| Crystal | Space group | Case | Functional | Remark | Result | experiment |
|---|---|---|---|---|---|---|
| potassium sodium lead nitride (KNaPbN<sub>2</sub>) | P-4m2 | - | WC | - | theoretical band-gap energy 0.00 eV | - |
| nickel monoxide (NiO) | R-3m | -1.2% uniaxial strain along [0001] | MACE-MPA-0 (machine-learned potential) | - | average volume per atom 9.5 Å³ per atom | unstrained NiO (Fm-3m): volume = 9.11 Å³/atom (diffraction) |
| zinc zirconium iodide (ZnZrI<sub>6</sub>) | R3 | - | GLLB-SC | - | harmonic mean of the directional hole effective masses 0.686 mₑ | - |
| tungsten niobium sulfide (WNb<sub>3</sub>S<sub>8</sub>) | P-6m2 | - | LDA | doubtful | mean density of states in a window of roughly ±0.4 eV centred on E<sub>F</sub> 0.519 states/eV per atom | - |
| ThNi<sub>5</sub> intermetallic | P6/mmm | +0.75% biaxial strain in the (0001) plane | PBEsol | - | relative change in the (0001) interplanar spacing -0.551 % | - |
| In4Al2P3As3 | Pmm2 | - | r²SCAN+D3(BJ) | doubtful: it includes the strain energy of another functional's geometry | enthalpy of formation -0.44 eV per atom | - |
| vanadium tin sulfide (VSnS<sub>4</sub>) | P3m1 | -0.5% biaxial strain in the (0001) plane | LDA | - | largest on-site spin moment 0.986 μB | - |
| Y3InC | Pm-3m | -2.4% biaxial strain in the (110) plane | PBEsol | - | theoretical band-gap energy 0.00 eV | - |
| monoclinic tantalum(IV) telluride | C2/m | - | r2SCAN | - | mean density of states in a window of roughly ±0.2 eV centred on E<sub>F</sub> 0.329 states/eV per atom | - |
| Cd<sub>3</sub>BiNAs<sub>2</sub> | P-6m2 | - | PW91 | - | mean density of states in a window of roughly ±0.2 eV centred on E<sub>F</sub> 0.227 states/eV per atom | - |
| Ni<sub>3</sub>Sn<sub>4</sub> intermetallic | C2/m | +1.6% biaxial strain in the (010) plane | AM05 | - | mean density of states in a window of roughly ±0.2 eV centred on E<sub>F</sub> 0.397 states/eV per atom | - |
| SnGe<sub>4</sub>Si | C2 | - | PBEsol | - | shortest center-to-vertex distance in the Sn coordination polyhedron 2.611 Å; d<sub>max</sub> from Sn to its first coordination shell 2.706 Å | - |